DFT results

DFT (PBEsol) run on diamond-cubic Ge [Fd-3m] finished: bulk elastic modulus = 67 GPa; vs experiment: bulk modulus 77.2 GPa (diamond, 298 K)
DFT (PBE) run on YGa2 [P6/mmm, no. 191] finished: average DOS within approximately ±0.2 eV of the Fermi level = 0.411 states/eV per atom, ⟨vF⟩ = 6.403 10⁵ m/s
DFT-LDA run on Mg2RhAu [P4/mmm, no. 123] (remark: doubtful: the cell and its end members may not have kept one structure) finished: ΔE_mix vs. Pm-3m MgRh and Pm-3m MgAu = -46.85 meV/atom
PET-OMat-S (machine-learned potential) run on cubic boron arsenide [F-43m, no. 216], ε_biax = +1.2% in the (001) plane finished: strain energy per atom = 3.299 meV/atom, mean in-plane stress σ∥ (positive = tensile) = 3.196 GPa
PBE+D3 run on zincblende gallium antimonide [F-43m, no. 216], ε_biax = -0.75% in the (110) plane finished: calculated Eg = 0.00 eV; vs experiment: unstrained GaSb (zincblende, F-43m): band gap 0.81 eV (4 K)
PBEsol+D3(BJ) run on cubic indium(III) phosphide [F-43m, no. 216], under 4 GPa finished: hole effective mass mh* harmonically averaged over directions = 0.162 mₑ; vs experiment: InP (F-43m) at ambient pressure: hole mass 0.56 m_e (300 K)
DFT (PBE) run on C [Fd-3m], +0.8% biaxial strain in the (001) plane finished: hole effective mass mh* harmonically averaged over directions = 0.341 mₑ, strain energy per atom = 2.564 meV/atom, mean in-plane stress σ∥ (positive = tensile) = 8.882 GPa; vs experiment: unstrained C (diamond, Fd-3m): hole mass 0.75 m_e (Hall effective mass)
r2SCAN meta-GGA run on WMoRhAl5 [P4/mmm] (remark: without LO-TO splitting) finished: highest-frequency Γ mode without LO–TO splitting = 376 cm^-1
DFT (PBEsol) run on ordered CdS0.5Se0.5 [P-4m2, no. 115], ε_biax = -1.6% in the (001) plane finished: bulk elastic modulus = 59 GPa
DFT (PBEsol) run on CsCl-type ruthenium aluminide, under 6 GPa finished: average DOS within approximately ±0.2 eV of the Fermi level = 0.745 states/eV per atom, ⟨vF⟩ = 5.859 10⁵ m/s, modulus of rigidity (Hill average) = 126.6 GPa, VRH Young's modulus = 324.2 GPa, C11 = 377.2 GPa, C12 = 180.9 GPa; vs experiment: RuAl (Pm-3m) at ambient pressure: shear modulus 106 GPa (polycrystal, experimental column of Table 8), Young's modulus 271 GPa (polycrystal, experimental column of Table 8)
DFT-LDA run on K4BrF3 [Pm-3m, no. 221] finished: average high-frequency dielectric constant = 2.235, n_avg (long-wavelength limit, mean over directions) = 1.495, birefringence n∥ − n⊥ relative to the optic axis = 0.000
DFT (PBEsol) run on TiWTaAl [F-43m, no. 216], in the unit cell of TiWMoAl finished: nearest-neighbor distance averaged over all atoms = 2.708 Å, average of the 8 shortest interatomic distances from the Ta site = 2.708 Å
DFT (PBEsol) run on CdCuP [P63/mmc, no. 194] finished: calculated Eg = 0.00 eV
PBE+rVV10L run on ordered Ta0.4Nb0.6 [R-3m, no. 166] finished: heat of formation = -0.01 eV/atom
GFN1-xTB (tight binding) run on Pt [Fm-3m], at 5 GPa finished: V/N = 16.9 Å³ per atom; vs experiment: Pt (Fm-3m) at ambient pressure: volume 15.09 Å³/atom (diffraction)
DFT (PBEsol) run on BaAu5 [P6/mmm, no. 191] finished: average DOS within approximately ±0.2 eV of the Fermi level = 0.426 states/eV per atom, orientationally averaged unscreened plasma frequency = 5.196 eV, ħω_p,ab = 4.046 eV, unscreened plasma frequency along c = 6.946 eV, product of resistivity and electron mean free path, averaged over directions = 14.36 10⁻¹⁶ Ω m², bulk resistivity × MFP, basal plane = 19.48 10⁻¹⁶ Ω m²
DFT (PBEsol) run on SrNi2Ge2 [I4/mmm, no. 139] finished: unit-cell edge length a = 4.132 Å, unit cell dimension c = 10.16 Å, density = 6.705 g/cm^3, nearest-neighbor distance averaged over all atoms = 2.530 Å; vs experiment: a = 4.16, c = 10.187 Å (ThCr2Si2-type body-centered tetragonal, X-ray powder diffraction)
HSE06@PBE run on fluorite CdF2 [Fm-3m], at 5 GPa finished: calculated Eg = 5.25 eV; vs experiment: CdF2 (Fm-3m) at ambient pressure: band gap 7.8 eV (an indirect gap, at an unstated temperature)
revTPSS run on AlTiCN [R3m, no. 160] finished: calculated Eg = 0.00 eV
DFT (PBEsol) run on B2 MgAg, +4.5% biaxial strain in (001), no Poisson relaxation finished: bulk resistivity × MFP, basal plane = 9.528 10⁻¹⁶ Ω m², product of resistivity and electron mean free path along the c direction = 9.497 10⁻¹⁶ Ω m², strain energy per atom = 30.76 meV/atom, mean in-plane stress σ∥ (positive = tensile) = 5.676 GPa
rVV10 run on bcc sodium finished: average DOS within approximately ±0.2 eV of the Fermi level = 0.443 states/eV per atom, ⟨vF⟩ = 10.91 10⁵ m/s, orientationally averaged unscreened plasma frequency = 6.179 eV, product of resistivity and electron mean free path, averaged over directions = 13.55 10⁻¹⁶ Ω m²; vs experiment: plasma energy 5.7 eV (by fitting optical data)
MACE-MPA-0 (machine-learned potential) run on WSiC2 [P-4m2, no. 115] finished: V/N = 11.6 Å³ per atom
DFT-LDA run on NaNCO [R3m, no. 160], ε_biax = +1.2% in the (0001) plane finished: strain energy per atom = 0.516 meV/atom, mean in-plane stress σ∥ (positive = tensile) = 0.557 GPa
DFT (PBEsol) run on ordered Sc0.25Ga0.25Al0.5N [I-4, no. 82] (remark: without LO-TO splitting) finished: highest-frequency Γ mode without LO–TO splitting = 678 cm^-1
PBEsol on HSE06 bands with spin–orbit coupling run on InAlO3 [R3m, no. 160] finished: electron mobility averaged over all directions at 300 K = 314.9 cm²/Vs, 300 K electron mobility parallel to the basal plane = 329.9 cm²/Vs, μn (∥ c, T = 300 K) = 284.8 cm²/Vs, mean μe in the strained plane at 300 K = 329.9 cm²/Vs, out-of-plane component of the electron mobility μn under in-plane strain (300 K) = 284.8 cm²/Vs
SCC-DFTB (tight binding) run on hexagonal diamond silicon finished: calculated smallest direct gap = 1.256 eV; vs experiment: Si (Fd-3m): smallest direct gap 3.3 eV (approximate direct optical transition threshold)
r2SCAN meta-GGA run on Hf2CN [R-3m, no. 166] (remark: doubtful: it includes the strain energy of another functional's geometry) finished: heat of formation = -1.58 eV/atom
DFT (PBEsol) run on ordered Sc0.5Ga0.25Al0.25N [R3m, no. 160], in the unit cell of Sc2InAlN4 finished: nearest-neighbor distance averaged over all atoms = 2.192 Å, average of the 6 shortest interatomic distances from the Ga site = 2.198 Å
DFT (PBEsol) run on GaBP2 [P3m1, no. 156], ε_biax = +3% in the (0001) plane finished: C33 = 283.2 GPa, C44 = 63.80 GPa, strain energy per atom = 20.49 meV/atom, mean in-plane stress σ∥ (positive = tensile) = 6.939 GPa, ν (Hill average) = 0.182, vL (polycrystal) = 7.247 km/s
PET-OMat-S (machine-learned potential) run on HfRuPtSi2 [I-4m2, no. 119] finished: lowest zone-centre optic mode frequency (negative when imaginary) = 66.72 cm^-1
DFT-LDA run on rock-salt TlCl [Fm-3m] finished: V/N = 30.2 Å³ per atom; vs experiment: TlCl (Pm-3m): volume 29.68 Å³/atom (diffraction)
DFT (PBE) run on c-boron nitride, ε_biax = -3% in the (001) plane finished: V/N = 5.7 Å³ per atom; vs experiment: unstrained BN (F-43m): volume 5.91 Å³/atom (diffraction)